DFT results

La2Pt2O7 [Fd-3m, no. 227]; r2SCAN; high-frequency dielectric constant ε∞ (r2SCAN) 6.94
PbZnB2O5 [C2, no. 5]; r2SCAN; high-frequency dielectric constant ε∞ (r2SCAN) 3.66
RuAsTe [P2_1/c, no. 14]; r2SCAN; high-frequency dielectric constant ε∞ (r2SCAN) 18.05
K2Y4Cu4Se9 [C2/m]; r2SCAN; high-frequency dielectric constant ε∞ (r2SCAN) 7.18
Na3GaS3 [P2_1/c, no. 14]; r2SCAN; high-frequency dielectric constant ε∞ (r2SCAN) 3.66
LaSbO4 [P2_1/c, no. 14]; r2SCAN; high-frequency dielectric constant ε∞ (r2SCAN) 3.79
M'-type LuTaO4; r2SCAN; high-frequency dielectric constant ε∞ (r2SCAN) 4.40 [observed: electronic permittivity = 4.18 (M'-type fergusonite, P2/a, ceramic, 300 K, infrared reflectivity fit)]
ilmenite-type CuVO3 [R-3]; r2SCAN; high-frequency dielectric constant ε∞ (r2SCAN) 17.62
AgHgS [C2/m, no. 12]; r2SCAN; high-frequency dielectric constant ε∞ (r2SCAN) 8.29
TlP5 [Pmc2_1, no. 26]; r2SCAN; high-frequency dielectric constant ε∞ (r2SCAN) 10.15
Dion–Jacobson perovskite RbSr2Nb3O10; r2SCAN; high-frequency dielectric constant ε∞ (r2SCAN) 4.19
monoclinic AlNbO4; r2SCAN; high-frequency dielectric constant ε∞ (r2SCAN) 3.83
Y6UO12 [R-3, no. 148]; r2SCAN; high-frequency dielectric constant ε∞ (r2SCAN) 4.15
CaMg2Bi2 [P-3m1, no. 164]; r2SCAN; high-frequency dielectric constant ε∞ (r2SCAN) 10.78
AgC2N3 [P3121]; r2SCAN; high-frequency dielectric constant ε∞ (r2SCAN) 3.85
Cs2TiGe3O9 [P6_3/m, no. 176]; r2SCAN; high-frequency dielectric constant ε∞ (r2SCAN) 3.48
As2TeSe2 [C2/m, no. 12]; r2SCAN; high-frequency dielectric constant ε∞ (r2SCAN) 14.20
Ba2HfTiO6 [Fm-3m]; r2SCAN; high-frequency dielectric constant ε∞ (r2SCAN) 5.04
BaZnS2 [Pnma]; r2SCAN; high-frequency dielectric constant ε∞ (r2SCAN) 5.25
Ba2GeS4 [P2_1/m, no. 11]; r2SCAN; high-frequency dielectric constant ε∞ (r2SCAN) 4.58
As16S17 [P1, no. 1]; r2SCAN; high-frequency dielectric constant ε∞ (r2SCAN) 5.57
Ba16ZrSn7S32 [P1, no. 1]; r2SCAN; high-frequency dielectric constant ε∞ (r2SCAN) 4.94
Na4Ge2Se5 [P-1]; r2SCAN; high-frequency dielectric constant ε∞ (r2SCAN) 5.16
LiSr4Si4N8F [P4nc]; r2SCAN; high-frequency dielectric constant ε∞ (r2SCAN) 4.21